Computed values

Task: estimate the GGA-PBEsol result for ordered NiGe0.5Si0.5 (Pmm2) (remark: without LO-TO splitting).
Answer: top optical phonon 367 cm⁻¹

Task: estimate the GGA-PBEsol result for δ-titanium hydride (Fm-3m) (remark: without LO-TO splitting).
Answer: top optical phonon 1313 cm⁻¹

Task: estimate the r²SCAN result for Mo2AsB (P-6m2) (remark: without LO-TO splitting).
Answer: top optical phonon 596 cm⁻¹

Task: estimate the GGA-PBEsol result for antifluorite magnesium stannide (Fm-3m) (remark: without LO-TO splitting).
Answer: top optical phonon 217 cm⁻¹
Measurements on it find a highest zone-centre phonon of 221 cm⁻¹ (antifluorite, ceramic, 300 K, Raman spectroscopy).